| Compound | Symmetry | System | Functional | Remark | Result | experiment |
|---|---|---|---|---|---|---|
| MgZnO2 | No. 8 | - | PBE | - | a-axis length 10.81 Å; lattice parameter b 3.274 Å; unit-cell parameter c 11.29 Å; mass per unit volume 4.114 g/cc; mean nearest-neighbor separation 1.990 Å; ∠(a, c) of the conventional cell 100.2 deg | - |
| Zn2STe | R3m | -1.6% biaxial strain in the (0001) plane | Stillinger-Weber (force field) | - | average volume per atom 24 Å³ per atom | - |
| In4NP2Sb | No. 115 | [001], [100] shear strain component = +6.75% | PET-OMat-S (machine-learned potential) | - | elastic strain energy 10.89 meV atom⁻¹; τ_shear 2.065 GPa | - |
| MgZnSn2O6 | No. 146 | under biaxial strain of +2.4% in the (0001) plane | PBE+D3(BJ) | - | elastic strain energy 13.28 meV atom⁻¹; average of the two in-plane principal stresses (tension taken as positive) 7.404 GPa | - |
| Mg2Zn5O7 | No. 8 | under biaxial strain of +1.2% in the (001) plane | rigid-ion Morse (force field) | - | average volume per atom 12 Å³ per atom | - |
| rhombohedral CsGeI3 | - | - | PBEsol | - | C33 21.26 GPa; C44 7.92 GPa; Poisson's ratio (Hill) 0.263; polycrystalline longitudinal sound velocity 2.392 km/s; speed of sound (shear waves, polycrystal) 1.357 km/s; elastic Debye temperature θD 131.3 K | - |
| Bi2O2Se | I4/mmm | - | CHGNet 0.3.0 (machine-learned potential) | without LO-TO splitting | maximum zone-center phonon frequency (no LO-TO splitting) 378 cm⁻¹ | - |
| SnGeSi10 | Cm | - | PBE | doubtful | conduction-band effective mass 0.31 m_0 | - |
| Ge3Si3N8 | No. 5 | under biaxial strain of +0.75% in the (010) plane | PBE | - | elastic strain energy 0.969 meV atom⁻¹; average of the two in-plane principal stresses (tension taken as positive) 2.279 GPa | - |
| RuPO3 | - | 2D sheet | r2SCAN | doubtful | ionization potential 5.3 eV | - |
| ZrHf3S8 | - | 2D sheet, cell parameters taken from ZrPb3S8 | HSE06 | - | ionization potential 7.2 eV | - |
| La2YAl3O9 | No. 65 | at 6 GPa | PBEsol | - | average volume per atom 10 Å³ per atom | - |
| PbHfS3 | No. 62 | - | PBEsol | - | theoretical VBM–CBM gap 1.4 eV | - |
| Zn2SSe | No. 115 | - | PBEsol+U | - | average volume per atom 21 Å³ per atom | - |
| InGa3Al2As6 | No. 156 | - | SevenNet-0 (machine-learned potential) | - | formation energy from the elements -0.4 eV/atom | - |
| MnZnSe2 | No. 156 | under biaxial strain of -2.4% in the (11-20) plane | PBE | - | maximum site-projected spin moment 4.225 Bohr magnetons | - |
| Na6Se2O8FCl | No. 225 | - | SevenNet-l3i5 (machine-learned potential) | - | lowest optical-branch frequency at the BZ center (negative for an imaginary mode) 54.81 cm⁻¹ | - |
| Sr2TiZrO6 | No. 123 | - | SevenNet-l3i5 (machine-learned potential) | - | average volume per atom 14 Å³ per atom | - |
| Na3NbS4 | No. 215 | - | SevenNet-l3i5 (machine-learned potential) | - | lowest optical-branch frequency at the BZ center (negative for an imaginary mode) 42.23 cm⁻¹ | - |
| Ga2SeS | No. 187 | uniaxial [1-100] strain of +2% | PBE+D3(BJ) | - | conduction-band effective mass 0.15 m_0 | - |
| CsCdIBr2 | P4/mmm | - | r²SCAN+D3(BJ) | - | conduction-band effective mass 0.16 m_0 | - |
| SrCeCuO4 | No. 107 | - | PBE | - | mass per unit volume 6.293 g/cc; mean nearest-neighbor separation 2.077 Å; a-axis length 3.787 Å; unit-cell parameter c 13.07 Å; mean distance between the copper site and the 5 closest atoms 1.969 Å | - |
| CrN | No. 187 | cell parameters taken from WN | WC | - | magnetization M 0.4 μ_B/atom | - |
| HgZnTe2 | P-4m2 | -2.25% uniaxial strain along [110] | PBEsol | - | a-axis length 4.412 Å; unit-cell parameter c 6.366 Å; mass per unit volume 6.988 g/cc; mean nearest-neighbor separation 2.683 Å; shortest Zn–neighbor distance in the first coordination shell 2.643 Å; distance from Zn to its farthest first-shell neighbor 2.643 Å | - |
| GaAlN2 | No. 26 | uniaxial [010] strain of -2% | PBEsol | without LO-TO splitting | maximum zone-center phonon frequency (no LO-TO splitting) 722 cm⁻¹ | - |
| Na2ZnSi2O6 | No. 43 | uniaxial [010] strain of +0.75% | PBE | doubtful: the differences between the cells may be largely numerical noise or rounding | conduction-band effective mass 0.47 m_0 | - |
| rock-salt YAs | Fm-3m | - | r2SCAN | - | mass per unit volume 5.506 g/cc; mean nearest-neighbor separation 2.912 Å; a-axis length 5.825 Å; mean distance between the arsenic site and the 6 closest atoms 2.912 Å | density 5.59 g/cm³ (298 K), a = 5.786 Å (NaCl type) |
| HfZrSi2 | No. 26 | [001], [010] shear strain component = +1.2% | PBE | - | theoretical VBM–CBM gap 0.0 eV | - |
| InAs | No. 129 | - | PBE+D3(BJ) | doubtful | N(E) within ~0.2 eV of EF 0.196 states/eV per atom; bare c-axis plasma frequency ωp,c 2.119 eV; ρλ along the c-axis 47.79 10⁻¹⁶ Ω m² | - |
| spinel CdCr2S4 | No. 227 | biaxially strained by +1% in the (001) plane, cell otherwise fixed | r2SCAN | without LO-TO splitting | maximum zone-center phonon frequency (no LO-TO splitting) 377 cm⁻¹ | unstrained CdCr2S4 (cubic spinel, Fd-3m): highest zone-centre phonon 396 cm⁻¹ (single crystal, Raman scattering) |
| GaBNAs | P-6m2 | at 1.5 GPa | r²SCAN+D3(BJ) | - | dilatation ΔV/V -6.401 % | - |
| MgSiN2 | R3m | on the lattice of MgGeN2 | HSE03 | - | theoretical VBM–CBM gap 2.2 eV | unstrained MgSiN2 (wurtzite-type superstructure, orthorhombic, Pna21): band gap 5.6 eV (powder, X-ray absorption and emission spectroscopy) |